First-principles data

compound & symmetry & system & measured & theory & atomic volume [Å³/atom] \\
\hline
tetragonal Sr2Ag2Pd2ZnGe3 & P-4m2 & 1/1 SL & - & HSE06 & 20.8 \\
hexagonal ZrVPt4Ga2 & P-6m2 & 1/1 SL & - & PBEsol & 16.1 \\
CuAu-ordered CuInS2 & P-4m2 & - & CuInS2 (I-42d): volume 21.20 Å³/atom (diffraction) & PET-MAD-S 1.6 (machine-learned potential) & 21.2 \\
α-Pt2Si & - & - & volume 15.49 Å³/atom (diffraction) & PBEsol & 15.3 \\
tetragonal Zr2TaSb & P4/mmm & - & - & OFR2 & 20.7 \\
rhombohedral TiNi2Al2 & R3m & - & - & MACE-MPA-0 (machine-learned potential) & 13.4 \\
Mg2ZnCdSSe3 & Cm & 1 + 1 superlattice & - & PET-OMAD-S (machine-learned potential) & 24.7 \\
tetragonal ordered PbSe0.5S0.5 & P4/mmm & 1/1 SL & - & LDA & 26.2 \\
tetragonal CdTiAl2 & P4/mmm & - & - & rev-vdW-DF2 & 16.9 \\
GeSi3 & I-42d & - & - & HSE06 & 20.7 \\
La2PdPtGa2N2 & P-4m2 & 1 + 1 superlattice & - & BEEF-vdW & 18.2 \\
bct Sn & I4/mmm & - & volume 29.51 Å³/atom (diffraction) & r²SCAN-L & 27.7 \\
tetragonal AgAu & P4/nmm & 4/4 SL & - & r²SCAN & 17.6 \\
rhombohedral Ti2Ta2Ru2Co3Ni3 & R3m & 1/1 SL & - & MACE-MPA-0 (machine-learned potential) & 13.4 \\
CoInSn & P4/mbm & 1 + 1 superlattice & - & HISS & 17.8 \\
trigonal SrMgPd2Si2 & P-3m1 & - & - & r²SCAN & 19.4 \\
trigonal Nb2C & P-3m1 & - & - & SCAN+rVV10 & 14.0 \\
orthorhombic W4BC & Pca2_1 & 2/2 SL & - & PBEsol & 12.6 \\
ε-TiO & - & - & TiO (Fm-3m): volume 9.11 Å³/atom (diffraction) & r²SCAN & 10.3 \\
rhombohedral Ba2Ir3Pt & R-3m & - & - & SevenNet-0 (machine-learned potential) & 21.0 \\
tetragonal BaSrCd2Sb4 & P4/nmm & 2/2 SL & - & LC-ωPBE & 30.1 \\
rhombohedral KEuO2 & R-3m & - & - & r²SCAN & 16.9 \\
tetragonal TiTaBi & P4/nmm & - & - & HSE06 & 19.4 \\
UCo4Sn & F-43m & - & - & PET-OMat-S (machine-learned potential) & 14.1 \\
rhombohedral FeCoPt6 & R-3m & 2/2 SL & - & rVV10 & 15.2 \\
B19 TiPd & - & - & TiPd (Pm-3m): volume 16.08 Å³/atom (diffraction) & MACE-MPA-0 (machine-learned potential) & 15.6 \\
rhombohedral WSe2 & R-3m & - & WSe2 (P63/mmc): volume 20.26 Å³/atom (diffraction) & GFN1-xTB (tight binding) & 17.9 \\
tetragonal Ti2Co2Ni2GaAl & P-4m2 & - & - & PBEsol & 12.1 \\
Fe4Pt6CoNi & P4/mmm & 2 + 2 superlattice & - & EAM (force field) & 12.8 \\
A15 V3Ir & - & - & volume 13.70 Å³/atom (diffraction) & r²SCAN & 13.5 \\
cubic Nb3Te & Pm-3n & - & - & AM05 & 18.0 \\
tetragonal AgAu2InBi2 & P-4m2 & - & - & PBEsol+D3 & 24.0 \\